DFT results

r²SCAN gives cubic SrTiO3 (space group Pm-3m) (at 8 GPa) (remark: without LO-TO splitting) a top zone-centre optical mode of 592 1/cm. Experiment gives SrTiO3 (cubic perovskite, Pm-3m) at ambient pressure a highest zone-centre phonon of 546 cm⁻¹ (earlier experimental reports).
PET-OMAD-S (machine-learned potential) predicts that WS3 (space group P4/nmm) (remark: doubtful: it relaxed to a cell whose proportions differ from the given one's by over 8%; without LO-TO splitting) has a top zone-centre optical mode of 539 1/cm.
GFN1-xTB (tight binding) gives orthorhombic ordered AlP₀.₇₅As₀.₂₅ (space group #38) (remark: without LO-TO splitting) a top zone-centre optical mode of 385 1/cm.
PET-MAD-S 1.6 (machine-learned potential) gives rhombohedral InGaPAs (space group #160) ((0001) biaxial strain, ε = -1.5%) (remark: without LO-TO splitting) a top zone-centre optical mode of 322 1/cm.
GGA-PBE gives tetragonal yttrium oxychloride (space group #129) (+3.38% shear deformation between [001] and [100]) (remark: without LO-TO splitting) a top zone-centre optical mode of 505 1/cm.
GFN1-xTB (tight binding) predicts that orthorhombic Al₃P₂As (space group #44) (remark: without LO-TO splitting) has a top zone-centre optical mode of 402 1/cm.
PET-MAD-S 1.6+D3(BJ) (machine-learned potential) gives orthorhombic ordered Mg₀.₂₅Zn₀.₇₅Cl₂ (space group #71) (remark: without LO-TO splitting) a top zone-centre optical mode of 338 1/cm.
PET-MAD-S 1.6 (machine-learned potential) predicts that NaCl-type silver(I) fluoride (-1.2% [001] uniaxial strain) (remark: without LO-TO splitting) has a top zone-centre optical mode of 220 1/cm. In experiments on unstrained AgF (NaCl structure, Fm-3m), the zone-centre TO phonon is 5.1 THz.
SevenNet-l3i5 (machine-learned potential) gives a 2D sheet of zirconium disulfide (ε_biax = -0.75% in plane) (remark: without LO-TO splitting) a top zone-centre optical mode of 359 1/cm.
GGA-PBEsol gives trigonal zinc silicon nitride (space group #156) ((0001) biaxial strain, ε = +2.25%) (remark: without LO-TO splitting) a top zone-centre optical mode of 975 1/cm.
optB88-vdW predicts that WC-type NbN (space group P-6m2) (remark: without LO-TO splitting) has a top zone-centre optical mode of 508 1/cm.
PET-OMat-S (machine-learned potential) gives orthorhombic CaZrGa₂Si₂ (space group #44) (remark: without LO-TO splitting) a top zone-centre optical mode of 415 1/cm.
GGA-PBEsol gives rhombohedral ordered In₀.₇₅Ga₀.₂₅N (space group #160) (remark: without LO-TO splitting) a top zone-centre optical mode of 652 1/cm.
GGA-PBE gives cubic Cu₂AgZn (space group #225) (remark: without LO-TO splitting) a top zone-centre optical mode of 187 1/cm.
GGA-PBEsol predicts that Cd3ZnS3Se (space group R3m) (remark: without LO-TO splitting) has a top zone-centre optical mode of 288 1/cm.
vdW-DF-C09 gives trigonal Cu₂ScGaO₄ (space group #164) (remark: without LO-TO splitting) a top zone-centre optical mode of 742 1/cm.
MACE-MPA-0 (machine-learned potential) gives tetragonal Pb₂ZrSiO₆ (space group #99) (remark: without LO-TO splitting) a top zone-centre optical mode of 858 1/cm.
MACE-MPA-0 (machine-learned potential) predicts that hexagonal diamond Si (space group P63/mmc) (+1.5% biaxial strain in the (0001) plane) (remark: without LO-TO splitting) has a top zone-centre optical mode of 407 1/cm. Experiment gives unstrained Si (4-layer polytype, P63/mmc) a highest zone-centre phonon of 516 cm⁻¹ (powder, Raman at room temperature).
Tersoff (force field) gives zinc-blende Si₀.₅Ge₀.₅ (space group #216) ((110) biaxial strain, ε = -1.2%) (remark: without LO-TO splitting) a top zone-centre optical mode of 460 1/cm. When Si0.5Ge0.5 (diamond-type random alloy, Fd-3m) is measured, the highest zone-centre phonon is 490 cm⁻¹ (film, 300 K, Raman scattering).
GGA-PBEsol gives rhombohedral ScInO₃ (space group #148) ((0001) biaxial strain, ε = +0.5%) (remark: without LO-TO splitting) a top zone-centre optical mode of 597 1/cm.
MACE-MPA-0 (machine-learned potential) predicts that hexagonal CaMnS₃ (space group #186) (remark: without LO-TO splitting) has a top zone-centre optical mode of 349 1/cm.
r²SCAN gives SD-Li₂PNO₂ ((010) biaxial strain, ε = +2%) (remark: without LO-TO splitting) a top zone-centre optical mode of 1089 1/cm.
PET-MAD-S 1.6 (machine-learned potential) predicts that TaZr2NbSi4 (space group Pmmm) (remark: without LO-TO splitting) has a top zone-centre optical mode of 365 1/cm.
MACE-MPA-0 (machine-learned potential) gives monoclinic MgCd₃Zn₃O₇ (space group #8) (remark: without LO-TO splitting) a top zone-centre optical mode of 513 1/cm.